DFT results

Tl₄Al₃Ge₃O₁₂I in P4̄3n
functional: r²SCAN
volume: 20 Å³/atom

LaScSi₂H₂ in Amm2
functional: r²SCAN
volume: 15 Å³/atom

OsP₂O in P2₁/m
functional: r²SCAN
volume: 15 Å³/atom

LuI₂Br in P1̄
functional: r2SCAN+rVV10
volume: 38 Å³/atom

La2Ti3O9 in P-3c1
functional: r²SCAN
volume: 12 Å³/atom

BiAuO₂ in Cmcm
functional: r²SCAN
volume: 18 Å³/atom

Au2GaAl3 in P-4m2
functional: r²SCAN
volume: 18 Å³/atom

InZrTe2 in P-6m2
functional: r²SCAN
volume: 29 Å³/atom

ordered K₀.₅Na₀.₅ in P6₃/mmc
functional: r²SCAN
volume: 56 Å³/atom

Y2Bi2Te3 in R-3m
functional: r2SCAN+D4
volume: 36 Å³/atom

AgScS₂ in P6₃mc
functional: r2SCAN+rVV10
volume: 19 Å³/atom

Pb₂ScSbO₆ in R3
functional: HSE06
volume: 13 Å³/atom

Cs₂RhTlH₆ in Fm3̄m
functional: HSE06
volume: 17 Å³/atom

BaPd2As2 in P4/mmm
functional: r2SCAN+rVV10
volume: 22 Å³/atom

Sc(SCN)₂Cl in C2/m
functional: r2SCAN+D4
volume: 22 Å³/atom

Li4MnVO8 in F-43m
functional: r²SCAN
volume: 10 Å³/atom

La₂ThO₄Te in P4/mmm
functional: HSE06
volume: 19 Å³/atom

PrMg2PdZn2 in Amm2
functional: r²SCAN
volume: 20 Å³/atom

NaGaTi₂O₂ in P6̄m2
functional: r²SCAN
volume: 12 Å³/atom

SrIrN in P4/mmm
functional: rev-vdW-DF2
volume: 19 Å³/atom

Ca₂MgPN in Pmm2
functional: r²SCAN
volume: 19 Å³/atom

KPb₂Cl₅ in I4/mcm
functional: r2SCAN+rVV10
volume: 27 Å³/atom
expt.: KPb2Cl5 (P21/c): volume 27.44 Å³/atom (diffraction)

YAl₃O₆ in C2/m
functional: r²SCAN
volume: 11 Å³/atom

AlVO₄ in C2/m
functional: r2SCAN+rVV10
volume: 11 Å³/atom